Computed values

Task: estimate the HSE06 hybrid DFT result for a (100) film of SrMgAg5 (thickness ~7 Å, Au replacing the outermost Ag atoms).
Answer: calculated band gap 0.00 eV

Task: estimate the DFT (PBEsol) result for Mg4ScRh5 in #123.
Answer: shear modulus (Hill average) 65.13 GPa, Young's modulus (Hill average) 167.7 GPa, elastic constant C11 203.6 GPa, elastic constant C12 97.37 GPa, elastic constant C13 95.90 GPa and elastic constant C33 198.3 GPa

Task: estimate the r²SCAN+rVV10 result for a neutral vacancy on the gallium sublattice (V_Ga) (5-fold site) in SrZnGa2Sn in #44 (25-atom supercell, referenced to the pure elements).
Answer: defect formation energy 1.20 eV

Q: What does DFT (PBEsol) give for the (10-10) surface of Ca4Zn3Sn in R-3m (6.0 Å film)?
A: The surface energy is 0.78 J/m².

Q: What does TPSSh give for S substituting for O (site 5 of 5) in SrBiAsO5 in P-1 (1 in 30)?
A: The calculated widest gap near the Fermi level is 4.096 eV and the calculated gap between filled and empty levels is 4.096 eV.

Task: estimate the AM05 result for a neutral Au-on-Ni antisite (next to 2 Au and 10 Ni) in Ni8Au in I4/mmm (27-atom cell).
Answer: density of states within about 0.4 eV of the Fermi level 1.527 states/eV per atom, spin polarisation near the Fermi level -60.19 %, net spin moment of the cell 12.58 μB and largest spin moment on one atom 0.589 μB

Task: estimate the DFT (PBEsol) result for In2AlGa3P4As2 in #5.
Answer: Vickers hardness (empirical estimate) 6.025 GPa, longitudinal speed of sound in a polycrystal 5.298 km/s, transverse speed of sound in a polycrystal 2.972 km/s and elastic Debye temperature 348.0 K

Task: estimate the SG4 result for the (10-11) facet of omega-phase Ti (t_film = 15.9 Å) (remark: doubtful: it includes the strain energy of another functional's geometry).
Answer: surface energy 2.26 J/m²
When Ti (phase not stated) is measured, the mean surface energy is 1.69 J/m² (solid-vapor, at the melting point).

Task: estimate the r2SCAN meta-GGA result for the (010) surface of Ca3FeN3 in Cmcm (9.9 Å film).
Answer: largest spin moment on one atom 2.313 μB

Q: What does MS0 give for the (100) facet of CoCu4Al5 in #12 (t_film = 15.0 Å)?
A: The work function is 4.14 eV.

Q: What does AK13 give for a neutral sodium-on-beryllium antisite (Na_Be) in NaBeP in #194 (periodic cell with 54 atoms)?
A: The net spin moment of the cell is 1 μB and the largest spin moment on one atom is 0.131 μB.

Task: estimate the MS1 result for a neutral silicon-on-iron antisite (Si_Fe) (next to 2 Mn and 6 Si) in MnFeSi in #156 (36-atom supercell, referenced to the pure elements) (remark: not the ground state; doubtful: it includes the strain energy of another functional's geometry).
Answer: defect formation energy 2.52 eV

Q: What does HSE06 hybrid DFT give for a neutral vacancy on the tellurium sublattice (V_Te) in vacancy-ordered double perovskite Rb2TeI6 in #128 (periodic cell with 36 atoms) (remark: doubtful: the cell, or its vacuum, may be too small for this result)?
A: The calculated widest gap near the Fermi level is 1.201 eV and the calculated gap between filled and empty levels is 1.201 eV.
In the lab, undoped Rb2TeI6 (P4/mnc) shows an optical gap of 1.46 eV (300 K, diffuse reflectance).

Task: estimate the HSE06 hybrid DFT result for hexagonal Mn3Ge in P63/mmc.
Answer: density of states within about 0.4 eV of the Fermi level 0.523 states/eV per atom, spin polarisation near the Fermi level -49.89 % and largest spin moment on one atom 3.993 μB
In experiments on it, the ordered moment is 2.2 μB (hexagonal, breathing kagome, for Mn, 10 K, polarized neutron diffraction).

Task: estimate the r2SCAN meta-GGA result for the (110) surface of RuPtP in F-43m (7.8 Å film).
Answer: calculated band gap 0.00 eV

Task: estimate the DFT (PBEsol) result for a neutral palladium-on-scandium antisite (Pd_Sc) (site 1 of 3) in Sc5PdNi4 in #123 (periodic cell with 40 atoms).
Answer: density of states within about 0.4 eV of the Fermi level 0.670 states/eV per atom

Q: What does r2SCAN meta-GGA give for Hg2SeTe in R3m?
A: The lattice constant a is 4.515 Å and the lattice constant c is 44.15 Å.

Task: estimate the DFT (PBEsol) result for a neutral vacancy on the gadolinium sublattice (V_Gd) in Gd3CuSnS7 in #173 (periodic cell with 24 atoms).
Answer: calculated widest gap near the Fermi level 0.959 eV and calculated gap between filled and empty levels 0.000 eV

Task: estimate the PBEsol+DMFT result for SrNi2Ge2 in #69.
Answer: largest lasting moment of a d shell in the paramagnet 0.065 μB, largest instantaneous moment of a d shell 0.981 μB and mass enhancement of the quasiparticles 1.212

Q: What does r2SCAN meta-GGA give for FeGa in #166?
A: The density of states within about 0.4 eV of the Fermi level is 0.448 states/eV per atom, the spin polarisation near the Fermi level is -56.85 % and the largest spin moment on one atom is 2.713 μB.

Q: What does SevenNet-0 (machine-learned potential) give for the (100) facet of Li2HgSiSe4 in #121 (t_film = 8.6 Å)?
A: The surface energy is 0.32 J/m².

Task: estimate the rVV10 result for a neutral vacancy on the selenium sublattice (V_Se) (next to 2 Ti and 1 Zr) in ordered Zr0.5Ti0.5Se2 in #12 (periodic cell with 36 atoms).
Answer: density of states within about 0.4 eV of the Fermi level 0.435 states/eV per atom

Task: estimate the r²SCAN+rVV10 result for a chromium-on-zinc substitution (Cr_Zn) in Cu2ZnSnS4 in #82 (substituted fraction x = 1/4).
Answer: net spin moment of the cell 4 μB and largest spin moment on one atom 3.507 μB

Q: What does DFT (PBEsol) give for a neutral vacancy on the platinum sublattice (V_Pt) (site 1 of 3) in PdPt3Ge2 in #26 (periodic cell with 24 atoms)?
A: The density of states within about 0.4 eV of the Fermi level is 0.222 states/eV per atom.

Q: What does DFT-LDA give for the (110) facet of La3Pt2Si4 in #12 (t_film = 7.8 Å)?
A: The density of states within about 0.2 eV of the Fermi level is 0.679 states/eV per atom.

Task: estimate the r2SCAN meta-GGA result for a neutral oxygen interstitial (O_i) in InGaNAs in #8 (32-atom supercell, referenced to the pure elements).
Answer: defect formation energy -1.64 eV

Q: What does HSE06 hybrid DFT give for a (110) film of TiTaWAl (thickness: approx. 12 Å)?
A: The work function is 4.91 eV.

Task: estimate the r2SCAN meta-GGA result for the (10-10) facet of VFeSb in #194 (t_film = 11.3 Å).
Answer: mean distance to the nearest neighbour 2.593 Å, distance between the film's outermost nuclei 10.55 Å and shortest distance between two atoms 2.541 Å

Q: What does PET-OMat-S (machine-learned potential) give for HfCoAl in #189?
A: The volume is 15.4 Å³ per atom.

Task: estimate the r²SCAN+SOC result for a strontium-on-uranium substitution (Sr_U) in USi3 in #221 (substituted fraction x = 1/8).
Answer: density of states within about 0.4 eV of the Fermi level 0.764 states/eV per atom

Q: What does HISS+SOC give for the (001) surface of Tl2TiCl2Br4 in C2/m (11.7 Å film)?
A: The calculated smallest direct gap is 3.263 eV.

Task: estimate the DFT (PBEsol) result for a neutral Pt-on-Rh antisite in Mo2RhPt in P4/mmm (32-atom cell).
Answer: density of states within about 0.4 eV of the Fermi level 0.761 states/eV per atom